Calculated properties

We ran DFT (PBEsol) on Li2PdI6 (space group I4/mmm) and found that its volume is 33.5 Å³ per atom. We ran MACE-MPA-0 (machine-learned potential) on HfGe3O8 (space group Immm) (remark: without LO-TO splitting) and found that its highest zone-center phonon frequency is 822 cm⁻¹. We ran DFT (PBEsol) on GaAlS3 (space group Cc) ((001) plane strained biaxially by +1.5%) and found that its hole mass (harmonic mean over directions) is 1.300 m_e, its energy relative to the unstrained cell is 1.590 meV/atom and its mean in-plane stress, positive in tension is 0.872 GPa. When CuAu-ordered Ga2AsSb (space group P-4m2) (on the lattice of Al2AsSb) is calculated with DFT (PBEsol), the bulk modulus is 54 GPa. When CdZnF4 (space group Cmmm) (-2% uniaxial strain along [100]) is calculated with AM05, the calculated smallest direct gap is 3.252 eV. When Mg5Zn3O8 (space group R3m) (+0.5% biaxial strain in the (0001) plane) is calculated with rigid-ion Morse (force field), the energy relative to the unstrained cell is 0.546 meV/atom and the mean in-plane stress, positive in tension is 1.849 GPa. We ran revPBE on PtSi (space group F-43m) and found that its density of states within about 0.2 eV of the Fermi level is 0.406 states/eV per atom and its mean Fermi velocity is 9.536 10⁵ m/s. When TaNb2N3 (space group R32) ((0001) plane strained biaxially by -1%) is calculated with PET-MAD-S 1.6 (machine-learned potential), the lowest optical phonon at the zone centre (negative if imaginary) is 227.7 cm⁻¹. We ran PET-OMat-S (machine-learned potential) on a sheet of GaS and found that its lowest optical phonon at the zone centre (negative if imaginary) is 66.00 cm⁻¹. We ran DFT (PBE) on 4H-ZnS ((0001) plane strained biaxially by +0.8%) and found that its energy relative to the unstrained cell is 1.089 meV/atom and its mean in-plane stress, positive in tension is 1.082 GPa. We ran PET-MAD-S 1.6+D3(BJ) (machine-learned potential) on ordered In0.5Ga1.5O3 (space group R3) (uniaxially strained by -1.5% along [0001]) and found that its energy relative to the unstrained cell is 1.895 meV/atom and its uniaxial stress, positive in tension is -3.938 GPa. We ran SCAN on NbC (space group P-6m2) (using the NbN cell parameters) and found that its density of states within about 0.2 eV of the Fermi level is 0.673 states/eV per atom and its mean Fermi velocity is 4.343 10⁵ m/s. We ran DFT (PBEsol) on ordered In0.25Al0.75N (space group Cm) (uniaxially strained by -1% along [001]) and found that its volume is 11.6 Å³ per atom. When HfAsI (space group P3m1) is calculated with PBE+D3(BJ), the lattice constant a is 3.855 Å, the lattice constant c is 6.356 Å, the density is 7.721 g/cm³, the mean distance to the nearest neighbour is 2.735 Å, the shortest distance from As to its first shell of neighbours is 2.597 Å and the longest distance from As to its first shell of neighbours is 2.597 Å. We ran DFT (r2SCAN) on ordered PbTe0.5S0.5 (space group R-3m) ((0001) plane strained biaxially by -1.5%) (remark: without LO-TO splitting) and found that its highest zone-center phonon frequency is 170 cm⁻¹. We ran PBE+D3 on AgCuAu2 (space group P4/mmm) and found that its density of states within about 0.2 eV of the Fermi level is 0.278 states/eV per atom and its mean Fermi velocity is 11.08 10⁵ m/s. When Ca4GeN4 (space group P21/c) ((010) plane strained biaxially by +3%) is calculated with hybrid DFT (HSE06), the calculated band gap is 2.34 eV. Experimentally, BaS (Fm-3m) has a volume of 32.58 Å³/atom (diffraction). We ran DFT (PBE) on rock-salt BaS and found that its volume is 33.6 Å³ per atom. We ran DFT (PBEsol) on SiSe2 (space group P3121) ((0001) plane strained biaxially by +1%) and found that its energy relative to the unstrained cell is 0.606 meV/atom and its mean in-plane stress, positive in tension is 0.582 GPa. When Si3CO8 (space group C2) is calculated with DFT (PBEsol), the static dielectric constant is 4.8. When In2Al3PAs4 (space group Cm) is calculated with DFT (r2SCAN), the volume is 24.4 Å³ per atom. We ran DFT (r2SCAN) on Cd3ZnS4 (space group Cm) (+1.2% uniaxial strain along [100]) and found that its mean electron effective mass is 0.16 electron masses. When CrFeB8 (space group P2/m) ((001) plane strained biaxially by +2.4%) is calculated with MACE-MPA-0 (machine-learned potential), the volume is 7.6 Å³ per atom. In experiments on GaAs (F-43m), the bulk modulus is 75 GPa (cubic). We ran PET-OMat-S (machine-learned potential) on zinc-blende GaAs (space group F-43m) and found that its bulk modulus is 59 GPa.